DFT (r2SCAN) predicts that Mg4RhPd2 (No. 65) has a volume-normalized absorption cross section of a small nanosphere in water (400–700 nm) of 26 μm²/μm³ and a volume-normalized absorption cross section of a small nanosphere in water (700–1350 nm) of 4.7 μm²/μm³. DFT (r2SCAN) gives AgCuGa2Se4 (No. 82) an incompressibility of 64 GPa. DFT (r2SCAN) gives BaMg2Hf2O7 (No. 139) an average Bader charge of Ba of 1.58 e, an average Bader charge of Mg of 1.75 e, an average Bader charge of Hf of 2.68 e and an average Bader charge of O of -1.49 e. DFT (r2SCAN) gives Bi6ZrO8(PO4)2 (No. 5) a P 3p orbital occupancy per atom of 1.1, a DOS-weighted average of E − E_VBM over occupied P 3p states of -5.03 eV, an O 2p orbital occupancy per atom of 5.0 and a DOS-weighted average of E − E_VBM over occupied O 2p states of -2.56 eV. DFT (r2SCAN) predicts that CaMnRh (No. 129) has a principal EFG component Vzz at the Ca site of -0.83 ×10²¹ V/m², an EFG asymmetry parameter η at the Ca site of 0.93, a magnitude of e²qQ/h at the Ca site of 0.816 MHz, a highest-frequency Ca NQR line of 0.159 MHz, a principal EFG component Vzz at the Mn site of -0.49 ×10²¹ V/m² and an EFG asymmetry parameter η at the Mn site of 0.66. DFT (r2SCAN) predicts that Sr8In2P (No. 12) has a ρλ along the worst axis of 152 ×10⁻¹⁶ Ω m² and a charge-current spin polarization Pj of -5 %. DFT (r2SCAN) predicts that La3IrPt2Ga3 (No. 189) has a reflectivity (450 nm) of 44 %, a reflectivity (550 nm) of 47 %, a reflectivity (633 nm) of 49 % and a reflectivity (650 nm) of 49 %. DFT (r2SCAN) predicts that NpCr2Ge2 (No. 71) has a net magnetization of 0.0 μB/atom. r²SCAN+U predicts that AgFeGe2O6 (No. 15) has an elastic stiffness constant C11 of 180 GPa, an elastic stiffness constant C12 of 86.6 GPa, an elastic stiffness constant C13 of 68.6 GPa, an elastic stiffness constant C22 of 183 GPa, an elastic stiffness constant C23 of 82.3 GPa and an elastic stiffness constant C33 of 199 GPa. Experimentally, Gd2Cu2In (P4/mbm) has an ordered moment of 7 μB (for Gd, 2 K, saturation magnetisation per Gd). DFT (r2SCAN) predicts that Gd2Cu2In (No. 127) has a local magnetic moment on Gd of 7.17 Bohr magnetons. DFT (r2SCAN) gives Co4Ni15Ir (No. 123) a net magnetization of 1.0 μB/atom. DFT (r2SCAN) gives Zr2PdCu (No. 123) an interband contribution to ε2 at 3 eV of 6.7 and an interband contribution to ε2 at 5 eV of 10. DFT (r2SCAN) gives K2Ta2O3F6 (No. 62) an E_coh (SOC) of 5.71 eV per atom. r²SCAN+U gives K2SrNiF6 (Pmmn) a V/N of 16 Å³/atom. r²SCAN+U shifted to the HSE06 gap predicts that Rb2UI2Cl4 (No. 139) has a n(E ⊥ c) at 589 nm of 1.76 and a nc(589 nm) of 1.81. r²SCAN+rVV10 gives CaY2Te4 (No. 63) a m*_DOS (electrons) of 0.66 mₑ, a conduction band effective density of states Nc at 300 K of 1.4e+19 cm⁻³, a ΔE to next CB of 0.03 eV, a valence-band hole effective mass of 0.53 mₑ, a hole DOS effective mass of 0.67 mₑ and an effective density of states in the valence band at 300 K of 1.4e+19 cm⁻³. r²SCAN+U gives CeCu3Cr4O12 (Im-3) a Ce 5d partial density of states at the Fermi level per eV per Ce atom of 0.014, a Ce 4f partial density of states at the Fermi level per eV per Ce atom of 0.14, a Cu 3d partial density of states at the Fermi level per eV per Cu atom of 0.25, a Cr 3d partial density of states at the Fermi level per eV per Cr atom of 0.076 and an O 2p partial density of states at the Fermi level per eV per O atom of 0.092. DFT (r2SCAN) predicts that Zr6PdN (No. 2) has a reflectivity (450 nm) of 53 %, a reflectivity (550 nm) of 55 %, a reflectivity (633 nm) of 55 % and a reflectivity (650 nm) of 55 %. Measurements on BaSn2S3 (α, orthorhombic) find a density of 4.828 g/cm³ (powder, experimental, below X-ray density). r²SCAN+rVV10 predicts that BaSn2S3 (No. 11) has a rigidity modulus of 21.8 GPa, an E-modulus of 54.2 GPa, a Poisson's ratio of 0.24, a density of 4.84 g/cm3, a B of 35.0 GPa and a universal anisotropic index of 0.40. DFT (r2SCAN) gives Hf2Pd2Al (P4/mbm) an unscreened Drude plasma frequency ħω_p of 3.99 eV, a minimum unscreened plasma energy over polarizations of 2.66 eV, an energy of the lowest-lying plasmon of 15.08 eV, a percentage of solar radiation absorbed by an opaque slab of 41 %, a visible transmittance T_vis at a film thickness of 10 nm of 23 % and a hyperbolic window width of 0.00 eV. r²SCAN+rVV10 gives C13H13N3O2 (P21) a me* of 3.00 mₑ. DFT (r2SCAN) gives Sr2HfNbO6 (No. 225) a calculated band gap with SOC of 0.00 eV. r²SCAN+rVV10 shifted to the HSE06 gap predicts that Al2Se2S (No. 12) has a direct absorption edge (α = 1 μm⁻¹) of 3.27 eV, a calculated blueshift of the absorption onset from the bandgap of 0.44 eV, a direct absorption edge (α = 10 μm⁻¹) of 4.20 eV, a direct absorption coefficient at 589 nm of 0.00 per μm and an ideal solar cell efficiency for a 0.5 μm thick absorber with direct absorption only of 2.2 %. r²SCAN+rVV10 gives C8H5F (No. 4) a C–H nearest-neighbor distance of 1.06 Å, a shortest C–C distance of 1.21 Å and a C–F nearest-neighbor distance of 1.35 Å. r²SCAN+rVV10 gives Y3Bi (No. 86) a DOS at the Fermi level of 0.75 per eV per atom. DFT (r2SCAN) predicts that Ta2FePt9 (No. 123) has a Ta 5d partial density of states at the Fermi level per eV per Ta atom of 0.21, a Fe 3d partial density of states at the Fermi level per eV per Fe atom of 0.41 and a Pt 5d partial density of states at the Fermi level per eV per Pt atom of 0.074. hybrid DFT (HSE06) predicts that α-NdB3O6 (remark: 4f levels left out) has a calculated minimum direct band gap of 7.45 eV. hybrid DFT (HSE06) predicts that Ag2F3 (No. 15) has a calculated VBM–CBM gap of 2.3 eV. DFT (r2SCAN) gives Bi3Ni18AsS16 (No. 139) a Bi 6s partial density of states at the Fermi level per eV per Bi atom of 0.032, a Bi 6p partial density of states at the Fermi level per eV per Bi atom of 0.27, a Ni 3d partial density of states at the Fermi level per eV per Ni atom of 0.30, an As 4s partial density of states at the Fermi level per eV per As atom of 0.024, an As 4p partial density of states at the Fermi level per eV per As atom of 0.31 and a S 3p partial density of states at the Fermi level per eV per S atom of 0.16. DFT (r2SCAN) gives Ta2Zn3Al3 (No. 47) a Ta 5d orbital occupancy per atom of 4.8, an occupied Ta 5d band centre relative to EF of -2.81 eV, a Zn 3d orbital occupancy per atom of 9.9, an occupied Zn 3d band centre relative to EF of -8.11 eV, an Al 3p orbital occupancy per atom of 2.5 and an occupied Al 3p band centre relative to EF of -4.50 eV. r²SCAN with spin–orbit coupling gives Tl2SnF4 (No. 11) a VB spin splitting of 0.00 meV, a valence-band spin-splitting coefficient α of 0.00 eV Å, a CB spin splitting of 0.00 meV and a CB spin-splitting coefficient α of 0.00 eV Å. r²SCAN+rVV10 shifted to the HSE06 gap gives BaSr2MnSe4 (No. 63) a refractive index for 589 nm light polarised parallel to the a-axis of 2.38, a refractive index along the b axis at 589 nm of 2.36 and a nc(589 nm) of 2.35.